| Formula | Space group | Case | Theory | Remark | Result | experiment |
|---|---|---|---|---|---|---|
| TiGeSi | Cmcm | (001) surface, ending in half a plane of TiGeSi over TiGeSi | r2SCAN | - | displacement of surface titanium atoms away from the middle of the slab -0.17 Å; displacement of surface silicon atoms away from the middle of the slab -0.13 Å; displacement of surface germanium atoms away from the middle of the slab 0.16 Å | - |
| Cd2OSe | I-42d | Ce on Cd's site | r²SCAN with HSE06 band edges | further charges may be stable | ε(+/2+) − Ev 0.42 eV; Ec − ε(+/2+) 0.42 eV | - |
| orthorhombic Ruddlesden–Popper La₄Ni₃O₁₀ | Cmce, #64 | - | r2SCAN | - | mean atomic volume 12.2 Å³ per atom | volume 12.16 Å³/atom (diffraction) |
| hexagonal NbAu₂(0001) | P6/mmm, #191 | outermost layer Nb, subsurface 2 Au and, on the other side, outermost layer 2 Au, subsurface Nb | r2SCAN | - | mean surface energy γ 1.72 J/m^2; azimuthally averaged mean surface stress (tensile > 0) 1.7 N/m | - |
| orthorhombic YMgInS₄ | Imma, #74 | H in an interstitial position, growth conditions giving the lowest defect formation energy | r²SCAN with HSE06 band edges | - | E_f(q = +1, EF = E_VBM) -0.42 eV; E_f(q = 0, EF = E_VBM) 1.28 eV | - |
| Bi2MgO6 | P42/mnm | - | r2SCAN | - | closest Mg–O contact distance 2.08 Å; closest Bi–O contact distance 2.10 Å | - |
| alpha-RuP₄(010) | P2₁/c, #14 | outermost layer P, subsurface P and Ru | r2SCAN | - | displacement of surface phosphorus atoms away from the middle of the slab -0.05 Å | - |
| tetragonal InAlP₂ | I-42d, #122 | P-on-Al antisite, growth conditions giving the lowest defect formation energy | r²SCAN with HSE06 band edges | - | E_f(q = +2, EF = E_VBM) -0.65 eV; E_f(q = +1, EF = E_VBM) 0.58 eV; E_f(q = 0, EF = E_VBM) 1.97 eV; E_f(q = -1, EF = E_VBM) 4.15 eV; E_f(q = -2, EF = E_VBM) 6.72 eV | - |
| C-type Lu₂Si₂O₇ | - | Mg replacing Lu | DD-RSH-CAM | - | ε(2+/3+) − Ev 0.07 eV; Ec − ε(2+/3+) 8.47 eV; acceptor ionization energy (-/0) 2.46 eV; Ec − ε(-/0) 6.09 eV | - |
| monoclinic BaCaAg(100) | P2₁/c, #14 | outermost layer Ca, subsurface Ag | r2SCAN | - | electron work function 2.78 eV | - |
| β-Si₃N₄ | P6₃/m, #176 | O replacing N complexed with a Si-on-N antisite | HSE06 | some electrons of O_N–Si_N(-4) may be the host's own; O_N–Si_N(-4) may not be converged; the host may rearrange around O_N(-3); some electrons of O_N(-3) may be the host's own | Eb (O_N[3-] + Si_N[-] -> (O_N–Si_N)[4-], energy cost of separating the pair) 0.10 eV | - |
| monoclinic SrCeI₄ | C2/c, #15 | - | r2SCAN | - | magnetic moment 0.00 Bohr magnetons per atom | - |
| B2 RhAl | - | neutral missing Al atom, aluminum chemical potential at its upper limit | r2SCAN | - | formation energy without structural relaxation 2.28 eV; net magnetic moment change Δμ 0.0 μ_B | - |
| orthorhombic Ca(N₃)₂ | Fddd, #70 | O replacing N, Wyckoff site 32h, x = 0.03, y = 0.31, z = 1.0 | r²SCAN with HSE06 band edges | - | zero-phonon energy for hole capture at a centre of charge -1 2.55 eV; Franck–Condon relaxation energy on hole trapping by the -1 charge state 1.32 eV; mean energy of the phonons coupled to hole capture by a centre of charge -1 66 meV; lower bound on the Huang–Rhys factor S for hole capture in charge state -1 20.0; classical activation energy for non-radiative capture of a hole by the defect with charge -1 0.29 eV; luminescence band maximum for radiative capture of a hole by the defect with charge -1 1.24 eV | - |
| monoclinic Tl₃Pm₂ErTe₆ | C2/m, #12 | - | r²SCAN+rVV10 | - | mean atomic volume 34.8 Å³ per atom | - |
| cubic CdZn₃Se₄ | P-43m, #215 | Se-on-Zn antisite | r²SCAN with HSE06 band edges | further charges may be stable | zero-phonon line (ZPL) for electron capture at q = +1 1.54 eV; reorganization energy for electron capture by the q = +1 defect 0.53 eV; mean phonon energy ħω for electron capture at q = +1 20 meV; lower bound on the Huang–Rhys factor S for electron capture in charge state +1 27.1; classical electron capture barrier for charge state +1 0.48 eV; emission peak energy for radiative electron capture in charge state +1 1.01 eV | - |